Computed values

DFT-PBE run on ordered Hf0.5Ti0.5O2 (space group No. 31), at 4 gigapascals finished: hole conductivity effective mass (directional harmonic mean) = 2.026 m₀
PET-OMat-S+D3(BJ) (machine-learned potential) run on In8N5P3 (space group No. 156), biaxial ε∥ = +1.5%, (0001) plane finished: strain-induced change in total energy = 3.815 meV atom⁻¹, mean in-plane stress (negative in compression) = 2.094 GPa
PBE0@PBE run on ordered Sn0.5Ge0.5O2 (space group No. 31), -2% uniaxial strain parallel to [100] finished: calculated band gap = 3.67 eV
DFT-PBEsol run on ordered Sc0.6Ga0.4N (space group No. 12) finished: minimum distance from Ga to its nearest neighbors = 2.066 angstrom, distance from gallium to the furthest atom in its first coordination sphere = 2.229 angstrom
DFT (LDA) run on NiSc (space group No. 221), biaxial ε∥ = +1.5%, (001) plane (remark: doubtful: the k-mesh, or the interpolation on it, may be too coarse) finished: density of electronic states g(E) within roughly 0.2 eV on either side of the Fermi level = 0.635 states/eV per atom
revPBE+D3(BJ) run on indium antimonide (space group No. 59), under biaxial strain of +1% in the (100) plane, other dimensions fixed finished: calculated band gap = 0.00 eV; vs observed: unstrained InSb (zinc blende, F-43m): band gap = 0.24 eV
DFT (r2SCAN) run on Ti3N2O3 (space group No. 8), biaxial ε∥ = -0.5%, (010) plane finished: distance from nitrogen to the furthest atom in its first coordination sphere = 2.106 angstrom, lattice strain perpendicular to the (010) planes = 0.398 %
DFT (LDA) run on Mg2Pb (space group Fm-3m), +1.5% biaxial strain in the (001) plane, other dimensions held (remark: doubtful: the k-mesh, or the interpolation on it, may be too coarse) finished: density of electronic states g(E) within roughly 0.2 eV on either side of the Fermi level = 0.132 states/eV per atom
DFT (LDA) run on TaWGe2Si2 (space group No. 12) (remark: doubtful: the k-mesh, or the interpolation on it, may be too coarse) finished: density of electronic states g(E) within roughly 0.2 eV on either side of the Fermi level = 0.238 states/eV per atom
DFT (r2SCAN) run on La2ScAl3O9 (space group No. 164) finished: calculated direct band gap = 2.603 eV
DFT (r2SCAN) run on AlZn (space group No. 123) (remark: without LO-TO splitting) finished: ω_max(Γ) = 198 cm^-1
DFT-PBE run on ZrCrN2 (space group P-6m2), on the lattice of ZrWN2 finished: density of electronic states g(E) within roughly 0.2 eV on either side of the Fermi level = 0.458 states/eV per atom, mean magnitude of the group velocity on the Fermi surface = 4.089 10⁵ m/s, electron spin polarization in an energy window around EF = 26.07 %, largest local magnetic moment (spin contribution) = 2.874 μ_B
hybrid DFT (HSE06) run on BiSb7Te12 (space group R3m), -1% biaxial strain in the (0001) plane finished: calculated direct band gap = 0.203 eV
GFN1-xTB (tight binding) run on wurtzite GaAs (space group P63mc) finished: single-crystal elastic constant C44 = 20.31 GPa
DFT-PBEsol run on Ta2Ir3Pt3B2 (space group No. 99), with the lattice vectors of Hf2Ir3Pt3B2 finished: density of electronic states g(E) within roughly 0.2 eV on either side of the Fermi level = 0.398 states/eV per atom
WC run on SrPd2As2 (space group No. 139) finished: density of electronic states g(E) within roughly 0.2 eV on either side of the Fermi level = 0.399 states/eV per atom
MS2 run on ordered WS1.5Se0.5, nanosheet, under an in-plane biaxial strain of +1% finished: calculated direct band gap = 1.662 eV
PET-OMat-S (machine-learned potential) run on Ga5AlP6 (space group Cm) finished: atomic volume = 20.9 A^3/atom
DFT-PBEsol run on ZrMoP (space group No. 189), biaxial ε∥ = -0.8%, (0001) plane finished: atomic volume = 15.4 A^3/atom
DFT-PBEsol run on Pb2SbVO6 (space group No. 25), -1% uniaxial strain parallel to [010] finished: density of electronic states g(E) within roughly 0.2 eV on either side of the Fermi level = 0.308 states/eV per atom, electron spin polarization in an energy window around EF = 80.35 %, largest local magnetic moment (spin contribution) = 1.112 μ_B, strain-induced change in total energy = 0.861 meV atom⁻¹, uniaxial stress (tension positive) = -1.835 GPa
PBE0@PBE run on ordered WS1.5Te0.5 (space group No. 156), -0.5% uniaxial strain parallel to [1-100] finished: calculated direct band gap = 2.336 eV
DFT (LDA) run on TaW (space group No. 65) finished: density of electronic states g(E) within roughly 0.2 eV on either side of the Fermi level = 0.663 states/eV per atom, mean magnitude of the group velocity on the Fermi surface = 7.080 10⁵ m/s
DFT-PBEsol run on stannite Cu2CoSiS4, at 5 gigapascals finished: calculated band gap = 0.00 eV
DFT-PBE run on K5NaTe3 (space group P-62m) finished: enthalpy of formation = -0.86 eV per atom
WC run on ordered Sn0.5Si0.5C (space group No. 156) finished: hole conductivity effective mass (directional harmonic mean) = 0.464 m₀
DFT (r2SCAN) run on ordered Ta0.5Nb0.5P (space group No. 174) finished: enthalpy of formation = -0.51 eV per atom
PET-OMAD-S (machine-learned potential) run on InGa2P2Sb (space group No. 156) (remark: without LO-TO splitting) finished: ω_max(Γ) = 341 cm^-1
DFT-PBE run on NbWO4 (space group Pmn21), +1.2% biaxial strain in the (001) plane finished: atomic volume = 11.8 A^3/atom
DFT (r2SCAN) run on SnGe (space group F-43m) finished: enthalpy of formation = 0.03 eV per atom
DFT-PBE run on CrFe2As6 (space group P2/m) finished: largest local magnetic moment (spin contribution) = 2.030 μ_B
DFT-PBE run on hcp silver finished: density of electronic states g(E) within roughly 0.2 eV on either side of the Fermi level = 0.295 states/eV per atom
PET-OMAD-S (machine-learned potential) run on LaYN2 (space group P4/mmm) finished: atomic volume = 16.4 A^3/atom